Computed values

When MgPdCuGa (space group F-43m) is calculated with r2SCAN, the calculated electronic band gap is 0.00 eV. We ran evGW0@r2SCAN on BeTe (space group P42/mnm) and found that its calculated electronic band gap is 3.12 eV. Experimentally, BeTe (F-43m) has a band gap of 2.8 eV. When cubic ZrRhAs (space group F-43m) is calculated with evGW0@r2SCAN, the calculated electronic band gap is 1.86 eV. When Y3ZnAl2 (space group P4/mmm) is calculated with optPBE-vdW, the calculated electronic band gap is 0.00 eV. When ZnGa2SnAs4 (space group I-42m) is calculated with HSE06, the calculated electronic band gap is 0.98 eV. When W3Te2S4 (space group P1) is calculated with DD-r2SCANH, the calculated electronic band gap is 1.44 eV. When AlB2-type zirconium diboride (under +3% shear between [0001] and [1-100]) is calculated with optB86b-vdW, the calculated electronic band gap is 0.00 eV. When trigonal KIrS2 (space group P3m1) is calculated with evGW0@r2SCAN, the calculated electronic band gap is 1.95 eV. We ran HSE06 on stannite copper cadmium germanium selenide (biaxially strained by -1.2% in the (001) plane) and found that its calculated electronic band gap is 0.98 eV. As measured, unstrained Cu2CdGeSe4 (I-42m) has a band gap of 1.29 eV (300 K). We ran mBJ on trigonal SrMg2S3 (space group P-3m1) (at the lattice parameters of CaMg2S3) and found that its calculated electronic band gap is 3.38 eV. We ran HSE06 on orthorhombic Ga5AlN6 (space group Cmmm) (biaxially strained by +2% in the (001) plane) and found that its calculated electronic band gap is 1.84 eV. We ran HSE06 on monoclinic Sc2MnNbO7 (space group Cm) and found that its calculated electronic band gap is 3.68 eV. We ran LDA on tetragonal SnSi5 (space group I-4m2) (at p = 1.5 GPa) (remark: doubtful: the gap is so narrow that the bands may be crossed or inverted) and found that its calculated electronic band gap is 0.12 eV. When orthorhombic InGa5PSb5 (space group Pmm2) is calculated with r2SCAN50 (remark: doubtful), the calculated electronic band gap is 2.53 eV. We ran LDA+SOC on cubic YRhTe (space group F-43m) and found that its calculated electronic band gap is 0.00 eV. We ran LDA on monoclinic Sc3GaP4 (space group Pm) and found that its calculated electronic band gap is 0.00 eV. We ran rVV10 on tetragonal SrAl2Te4 (space group I422) (biaxially strained by -1.5% in the (001) plane) and found that its calculated electronic band gap is 1.20 eV. When rhombohedral HgHfF6 (space group R-3) is calculated with r2SCAN0, the calculated electronic band gap is 7.01 eV. When tetragonal W3Mo (space group P4/mmm) is calculated with HSE06, the calculated electronic band gap is 0.00 eV. We ran HSE06 on BaSrCaAs2 (space group Cmc21) and found that its calculated electronic band gap is 1.71 eV. When rhombohedral SrCaBiSbO6 (space group R3) is calculated with DD-RSH-CAM, the calculated electronic band gap is 4.47 eV. When orthorhombic Lu2RuP (space group Amm2) is calculated with HSE06, the calculated electronic band gap is 0.00 eV. We ran r2SCAN on orthorhombic TiGeO4 (space group Cmmm) (at p = 5 GPa) and found that its calculated electronic band gap is 1.73 eV. When BaTa2As2O11 (space group R-3m) (-2.4% biaxial strain in the (11-20) plane) is calculated with evGW@r2SCAN, the calculated electronic band gap is 5.65 eV. We ran r2SCAN+SOC on trigonal CaScCu2Ge2 (space group P-3m1) and found that its calculated electronic band gap is 0.00 eV. When tetragonal RbMgAgTe2 (space group I-4m2) (-1% [001] uniaxial strain) is calculated with HSE06, the calculated electronic band gap is 2.35 eV. When rhombohedral sodium tantalum oxide (space group R3c) is calculated with HSEsol, the calculated electronic band gap is 4.25 eV. When NaTaO3 (phase not stated) is measured, the band gap is 4.0 eV (powder, NiO-loaded photocatalyst). We ran r2SCAN on Ba2IrH5 (space group I4mm) and found that its calculated electronic band gap is 0.45 eV. We ran PBEsol on monoclinic Sr2TlInCl2Br4 (space group Pm) and found that its calculated electronic band gap is 2.75 eV. We ran vdW-DF-cx on rhombohedral Mg4ZnS3Se2 (space group R3m) and found that its calculated electronic band gap is 2.29 eV. We ran optB88-vdW on trigonal Ga3Al3TeSe2S3 (space group P31m) and found that its calculated electronic band gap is 1.39 eV. We ran BEEF-vdW on TaW3 (space group Cmcm) and found that its calculated electronic band gap is 0.00 eV.